When a (010)-oriented surface of Y$_{2}$Se$_{3}$ in C2/c, monoclinic (6.0 Å thin film) is calculated with PBEsol, the EA is 3.24 eV.
We ran r2SCAN+rVV10 on a free-standing 2D crystal of WMoS$_{3}$Se in C2/m, monoclinic (layer count 3) (remark: doubtful) and found that its EA is 4.04 eV.
When a rhodium atom occupying a platinum lattice site in CuPtF$_{6}$ in R-3, rhombohedral (1/4 substitution) is calculated with r2SCAN, the lattice constant a is 4.914 angstrom, the c is 13.64 angstrom, the ⟨d$_{NN}$⟩ (dopant site, 6-fold coordination) is 1.971 angstrom and the volumetric strain based on volume per atom is -1.972 %.
We ran HSE06 on a beryllium atom occupying a silicon lattice site (site 2 of 2) in SiO$_{2}$ in P2$_{1}$2$_{1}$2$_{1}$, orthorhombic (doped with 12.5% beryllium) and found that its calculated largest energy gap near the Fermi level is 4.957 eV, its calculated HOMO-LUMO energy gap ΔE$_{HL}$ is 1.026 eV, its cell spin magnetic moment is 2 μB and its highest spin moment of any atom is 0.426 μB. As measured, undoped SiO2 (phase not stated) has a band gap of 9.0 eV (indirect).
When a potassium atom occupying a radium lattice site in Ra$_{2}$YOsO$_{6}$ in Fm-3m, cubic (1/8 substitution) is calculated with r2SCAN (remark: not the ground state; doubtful), the energy of substitution is 2.85 eV.
We ran r2SCAN on a (001)-oriented surface of LaNi$_{4}$In$_{6}$ in I-42m, tetragonal (4.7 Å thin film) and found that its electronic DOS in a window of about ±0.2 eV centered on the Fermi energy is 0.480 states/eV per atom.
We ran PBEsol on Pd$_{4}$Cu in Fmmm, orthorhombic and found that its lattice constant a is 3.841 angstrom, its lattice parameter b is 3.842 angstrom, its c is 18.89 angstrom, its crystallographic density D$_{x}$ is 11.65 g cm⁻³, its average nearest-neighbor distance is 2.648 angstrom and its average distance d$_{avg}$ from Pd to the 12 nearest atoms is 2.718 angstrom.
When a lead atom occupying a vanadium lattice site (4-fold site) in beta-V$_{2}$O$_{5}$ (1/8 substitution) is calculated with LDA (remark: doubtful: it includes the strain energy of another functional's geometry), the energy of substitution is 7.29 eV.
When a selenium atom occupying a sulfur lattice site in K$_{2}$MoO$_{3}$S in P-1, triclinic (1/4 substitution) is calculated with HSE06, the energy of substitution is 0.32 eV.
We ran DD-r2SCANH on an iron atom occupying a tantalum lattice site (site 1 of 2) in triclinic BiTaO$_{4}$ (1/4 substitution) and found that its calculated largest energy gap near the Fermi level is 1.929 eV, its calculated HOMO-LUMO energy gap ΔE$_{HL}$ is 1.929 eV, its cell spin magnetic moment is 3 μB and its highest spin moment of any atom is 2.656 μB. In experiments on undoped BiTaO4 (P-1), the band gap is 2.77 eV (powder, UV-visible diffuse reflectance).
We ran r2SCAN-L on ScTa$_{11}$Nb$_{20}$C$_{16}$ in P3m1, trigonal and found that its electronic DOS in a window of about ±0.4 eV centered on the Fermi energy is 0.424 states/eV per atom.
When Y4RuPt3 in P4/mmm is calculated with PET-OMat-S (machine-learned potential) (remark: without LO-TO splitting), the maximum zone-center phonon frequency (no LO-TO splitting) is 202 1/cm.
We ran r2SCAN on a carbon atom occupying a nitrogen lattice site (site 3 of 4) in Y$_{3}$Sc$_{3}$In$_{2}$N$_{8}$ in R-3m, rhombohedral (1/24 substitution) and found that its cell spin magnetic moment is 1 μB and its highest spin moment of any atom is 0.480 μB.
We ran PBEsol on a neutral vacant zirconium site (next to 2 Ni and 10 Si) in Zr$_{2}$NiSi$_{3}$ in Fmmm, orthorhombic (cell size N$_{atoms}$ = 24) and found that its electronic DOS in a window of about ±0.4 eV centered on the Fermi energy is 0.387 states/eV per atom.
We ran HSE06 on a neutral Co interstitial in YbCoIn5 in P4/mmm (28-atom cell) (remark: doubtful) and found that its electronic DOS in a window of about ±0.4 eV centered on the Fermi energy is 0.329 states/eV per atom and its cell spin magnetic moment is 6.287 μB.
When a germanium atom occupying a gallium lattice site in In$_{3}$Ga$_{2}$AlAs$_{6}$ in Pmm2, orthorhombic (1/4 substitution) is calculated with PBEsol (remark: doubtful), the energy of substitution is 1.02 eV.
When a neutral vacant zinc site in ZnGa$_{2}$S$_{2}$Te$_{2}$ in P1, triclinic (35-site supercell, all Δμ = 0 relative to the elemental phases) is calculated with r2SCAN+rVV10+SOC (remark: doubtful: it includes the strain energy of another functional's geometry), the E$_{form}$ is 2.42 eV.
We ran PBEsol on a (10-10)-oriented surface of Y$_{3}$PTe$_{2}$ in P-3m1, trigonal (10.7 Å thin film) and found that its surface formation energy is 1.16 J m⁻².
We ran r2SCAN on Cs$_{2}$TcFCl$_{5}$ in I4mm, tetragonal (remark: doubtful: the average over energy may be far from the value at the Fermi level itself, and can even change the other way) and found that its electronic DOS in a window of about ±0.4 eV centered on the Fermi energy is 0.900 states/eV per atom.
When the neutral carbon interstitial in MnFeCoNi in I-4m2, tetragonal (cell size N$_{atoms}$ = 32) is calculated with PBEsol, the electronic DOS in a window of about ±0.4 eV centered on the Fermi energy is 1.286 states/eV per atom, the spin polarization near the Fermi level is 22.85 %, the cell spin magnetic moment is 29.75 μB and the highest spin moment of any atom is 1.877 μB.
We ran HSE06 on a neutral vacant palladium site in Ta$_{3}$Pd$_{2}$ in I4/mmm, tetragonal (25-site supercell, μ_Pd at the Pd-rich limit) (remark: doubtful: it includes the strain energy of another functional's geometry) and found that its E$_{form}$ is 2.61 eV.
We ran SevenNet-l3i5 (machine-learned potential) on Mg substituting for Ru in RuB2 in Pmmn (1 in 8) and found that its energy of substitution is 1.25 eV.
When CaNi$_{2}$Cu$_{4}$ in I4/mmm, tetragonal is calculated with r2SCAN+rVV10, the E$_{f}$ is -0.01 eV atom⁻¹.
When a neutral vacant calcium site (4-fold site) in Ca$_{3}$Pd$_{2}$ in P4/mbm, tetragonal (30-site supercell, μ_Pd at the Pd-rich limit) is calculated with r2SCAN, the E$_{form}$ is 0.46 eV.